Computed values

Q: What does r²SCAN give for Ca3Y2Mg4 (P-3m1)?
A: The V/N is 30.7 A^3/atom.

Task: estimate the r2SCAN+rVV10 result for Ge5AsTe4 (I4/mmm).
Answer: V/N 24.8 A^3/atom

Task: estimate the r2SCAN+rVV10 result for MnAuTe2 (R-3m).
Answer: V/N 28.3 A^3/atom

Task: estimate the r²SCAN result for GdCrS3 (Pnma).
Answer: V/N 18.4 A^3/atom

Task: estimate the r²SCAN result for TiVMo4 (C2/m).
Answer: V/N 15.2 A^3/atom

Q: What does r2SCAN+U+rVV10 give for TiCl3 (P31)?
A: The V/N is 24.2 A^3/atom.
When TiCl3 (R-3) is measured, the volume is 24.04 Å³/atom (diffraction).

Task: estimate the r²SCAN result for Ca2Mn7P4 (Pmn2_1).
Answer: V/N 15.9 A^3/atom

Task: estimate the r2SCAN+rVV10 result for KTlAl2Cl8 (R-3).
Answer: V/N 28.1 A^3/atom

Q: What does r2SCAN+rVV10 give for KNI (P2_1/c)?
A: The V/N is 39.7 A^3/atom.

Q: What does r2SCAN+U give for LaYCo2O6 (Pmc2_1)?
A: The V/N is 10.7 A^3/atom.

Task: estimate the r²SCAN result for Y2AgIn2 (Amm2).
Answer: V/N 24.7 A^3/atom

Task: estimate the r²SCAN result for LiPSeS2 (C2/m).
Answer: V/N 22.0 A^3/atom